First-principles data

TASK predicts that cubic Pb2ScNbO6 has a calculated band gap of 3.78 eV. Experiment gives Pb2ScNbO6 (alloy, Pm-3m) a band gap of 3.2 eV (optical absorption edge).

GW (G₀W₀@HSE06) predicts that cotunnite (PbCl2) (+2.25% shear deformation between [010] and [100]) has a calculated band gap of 5.65 eV. In experiments on unstrained PbCl2 (orthorhombic, Pnma), the band gap is 4.86 eV (5 K, from n=1 and n=2 excitons, assumed hydrogenic, exciton series).

AK13 gives ordered In0.25Al0.75P0.25As0.75 [Pmm2] (ε = -2.4% along [001], all other strain components zero) a calculated band gap of 2.44 eV.

rev-vdW-DF2 predicts that ScGeSbS4 [R3m] (on the lattice of ScGeSbSe4) has a calculated band gap of 0.41 eV.

DFT (PBEsol) gives Lu3ScHfN4 [Cm] (+1.5% shear deformation between [010] and [100]) a calculated band gap of 0.00 eV.

HSE06 hybrid DFT predicts that Cs3RbRhO4 [Cm] (+1.8% shear deformation between [010] and [100]) has a calculated band gap of 2.41 eV.

r2SCAN meta-GGA predicts that W4CoAl3 [Cm] (keeping the Ti4CoAl3 lattice) has a calculated band gap of 0.00 eV.

DFT (PBEsol) gives BaScGeF [P4/nmm] a calculated band gap of 0.56 eV.

HSE06 hybrid DFT predicts that YLiO2 [P63/mmc] has a calculated band gap of 4.90 eV.

r2SCAN+D3(BJ) gives BeS [P42/mnm] a calculated band gap of 3.71 eV. As measured, BeS (F-43m) has a band gap of 5.5 eV.

MS-B86bl predicts that BaAg2SiO3Se [Cmm2] ((100) in-plane biaxial strain of -2%) has a calculated band gap of 0.65 eV.

HSE06 hybrid DFT gives Rb3SbF6 [R3] ((0001) in-plane biaxial strain of -1%) a calculated band gap of 5.65 eV.

revTPSS gives Ba2In2O5 [Ima2] (+1% biaxial strain in the (001) plane) a calculated band gap of 0.95 eV. As measured, Ba2In2O5 (Ima2) has an optical gap of 2.94 eV (at an unstated temperature, by diffuse reflectance spectroscopy, on a polycrystal).

HSE12 gives trirutile-type Li2TiF6 (under biaxial strain of +2.4% in the (100) plane, other dimensions fixed) a calculated band gap of 7.33 eV.

r2SCAN+rVV10 predicts that WSbBi [C2/m] has a calculated band gap of 0.00 eV.

r2SCAN meta-GGA gives PbGe3Se2Te2 [Fmm2] a calculated band gap of 0.46 eV.

TPSS gives CdNbPt2 [P4/mmm] a calculated band gap of 0.00 eV.

HSE06 hybrid DFT predicts that stannite Cu2CdGeSe4 [I-42m] (under biaxial strain of -4.5% in the (100) plane, other dimensions fixed) has a calculated band gap of 1.15 eV. In the lab, unstrained Cu2CdGeSe4 (α, stannite type, I-42m) shows a band gap of 1.29 eV.

r2SCAN+D3(BJ) gives PtCuF4 [Immm] ([100] axis strained uniaxially by +1.5%) a calculated band gap of 0.00 eV.

HSE06 hybrid DFT predicts that NiAs-type ScTe ([11-20] axis strained uniaxially by -0.8%) has a calculated band gap of 0.00 eV.

revPBE0 gives Ag4SeF2 [I4/mmm] a calculated band gap of 2.75 eV.

r2SCAN meta-GGA predicts that AgC5N6H3 [P21/c] ([001] axis strained uniaxially by -1.2%) has a calculated band gap of 1.60 eV.

evGW@r2SCAN predicts that rorisite (CaFCl) [P4/nmm] ((001) in-plane biaxial strain of -2.4%) has a calculated band gap of 10.14 eV.

HISS predicts that Ru2FeAl [Fm-3m] ((110) in-plane biaxial strain of +0.8%) (remark: not the ground state) has a calculated band gap of 0.00 eV.

TM predicts that Sr2Nb2O7 [Cmc21] (-2% uniaxial strain along [100]) has a calculated band gap of 2.96 eV. As measured, unstrained Sr2Nb2O7 (layered perovskite, Cmc21) has a band gap of 3.9 eV.

DFT-LDA predicts that SnSi5C6 [R3] ([0001] axis strained uniaxially by -3%) has a calculated band gap of 2.19 eV.

HSE03 predicts that MnRh5Ga6 [Immm] has a calculated band gap of 0.00 eV.

HISS gives Zr3TaMo8 [R3m] a calculated band gap of 0.00 eV.

rSCAN gives Mg2CdZnO4 [P3m1] (+1.2% biaxial strain in the (0001) plane) a calculated band gap of 1.23 eV.

HSE06 hybrid DFT predicts that GdY3Al4O12 [Pm] (keeping the GdY3Sc4O12 lattice) has a calculated band gap of 6.00 eV.

B1WC predicts that In3Ga2P4As [I-4m2] (at 3 GPa) has a calculated band gap of 1.61 eV.

PBEsol+U gives rhombohedral BiFeO3 [R3c] a calculated band gap of 2.21 eV.